Compound	Symmetry	System	Functional	Result	measured
Na3LaO2(O2)	P63/mmc	-	r²SCAN	volumetric mass density 3.99 g/cm^3; ΔE vs. competing phases 33 meV/atom; atomization energy per atom 4.33 eV per atom	-
NaAgI2	I41/amd	-	r²SCAN	heat of formation -0.9 eV per atom	-
Pb2ZnWO6	I4mm	-	r²SCAN+rVV10	volumetric mass density 9.58 g/cm^3; atomization energy per atom 5.18 eV per atom	-
CaIr3In4	P4/mmm	-	r²SCAN	V/N 22 Å3/atom	-
thorite (ThSiO4)	-	-	r²SCAN0	heat of formation -3.7 eV per atom	formation enthalpy -2118 kJ/mol, or -3.658 eV per atom (by oxide melt solution calorimetry)
Cs3Mg2ZnBi3	Pmmn	-	HSE	computed Eg 0.6 eV	-
CsScSnSe3	Cmcm	-	r²SCAN+rVV10	heat of formation -1.3 eV per atom	-
La2Mg2S5	Cmc21	-	GGA-PBE	V/N 22 Å3/atom	-
BeCl2	I-43m	-	r²SCAN	V/N 74 Å3/atom	BeCl2 (Ibam): volume 22.58 Å³/atom (diffraction)
Li2MoO4	Fddd	no spin	r²SCAN	heat of formation -2.3 eV per atom	Li2MoO4 (R-3): formation enthalpy -2.251 eV/atom (298 K)
SrPtIn4	Cmcm	-	r²SCAN	heat of formation -0.6 eV per atom	-
RbF	P63/mmc	-	r²SCAN	V/N 22 Å3/atom	RbF (Fm-3m): volume 22.43 Å³/atom (diffraction)
Ca2BrClF2	P4mm	-	vdW-DF-cx	net spin moment 0.0 μB per atom	-
MoBrCl2	R-3c	-	r²SCAN+U+rVV10	computed minimum direct band gap 2.98 eV	-
Ca3B2N4	C2/m	-	r²SCAN	volumetric mass density 2.68 g/cm^3; atomization energy per atom 5.47 eV per atom	Ca3B2N4 (β, cubic, Im-3m): density 2.511 g/cm³ (calculated from X-ray cell)
ScNiGa4Si	P4/mmm	-	r²SCAN	heat of formation -0.4 eV per atom	-
cubic perovskite NaMoO3	-	-	GGA-PBE	bulk elastic modulus 195 GPa	-
KScTe2	R-3m	-	GGA-PBE	heat of formation -1.3 eV per atom	-
ThCr2Si2-type LaCo2Si2	-	-	r²SCAN	atomization energy per atom 5.19 eV per atom	-
SrCdO2	Pmmn	-	HSE	heat of formation -1.9 eV per atom	-
K2Na2WO5	C2/m	-	r²SCAN+rVV10	bulk elastic modulus 55 GPa	-
LiRhTiO4	Pmc21	-	r²SCAN	volumetric mass density 5.10 g/cm^3; ΔE vs. competing phases 30 meV/atom; atomization energy per atom 5.52 eV per atom	LiRhTiO4 (spinel, Fd-3m): density 4.94 g/cm³ (X-ray)
GdGaUO6	P21	-	r²SCAN	computed Eg 2.1 eV	-
Ca5As3	I4/mcm	-	GGA-PBE	heat of formation -1.1 eV per atom	-